{"compound": "MgC4H4O4", "space_group": "C2", "system": "neutral O vacancy (site 2 of 2), 26-atom cell, from the pure elements", "method": "GGA-PBEsol", "defect formation energy [eV]": 4.96}
{"compound": "IrTaO₄", "space_group": "Pmn2₁", "system": "antimony on the tantalum site (Sb_Ta), x_Sb = 25%", "method": "DFT-LDA", "density of states within about 0.4 eV of the Fermi level [states/eV per atom]": 0.278}
{"compound": "AlLaCaO₄", "space_group": "I4mm", "system": "neutral vacant oxygen site (Va_O) (next to 2 Al), calculated in a cell of 35 atoms", "method": "GGA-PBE", "mean outward shift of the defect site's first shell of neighbours [Å]": -0.038, "largest shift of a host atom [Å]": 0.065}
{"compound": "MnP-type PtSi", "system": "(100) surface plane, 13.9 Å thick film", "method": "optB88-vdW", "calculated band gap [eV]": 0.00, "measured": "bulk PtSi (B31, Pnma): band gap 0 eV (a metal, no gap)"}
{"compound": "Ge3Si3N8", "space_group": "P-6", "system": "neutral Si-on-Ge antisite, 28-atom cell, from the pure elements", "method": "GGA-PBEsol", "defect formation energy [eV]": -2.38}
{"compound": "WMoGe2Si2", "space_group": "P4mm", "method": "PET-OMAD-S (machine-learned potential)", "bulk modulus [GPa]": 193}
{"compound": "NiBaS₂", "space_group": "P4/nmm", "method": "GGA-PBE", "lattice constant a [Å]": 4.413, "lattice constant c [Å]": 8.961, "density [g/cm³]": 4.952, "mean distance to the nearest neighbour [Å]": 2.523, "shortest distance between two atoms [Å]": 2.306, "measured": "a = 4.44, c = 8.912 Å (300 K, synchrotron powder XRD), density 4.94 g/cm³ (tetragonal, single crystal, directly measured density)"}
{"compound": "MoZrN₂", "space_group": "P-6m2", "system": "neutral vacant nitrogen site (Va_N), pure-element reservoirs, 36-atom supercell", "method": "DFT-LDA", "remark": "doubtful: it includes the strain energy of another functional's geometry", "defect formation energy [eV]": 3.72}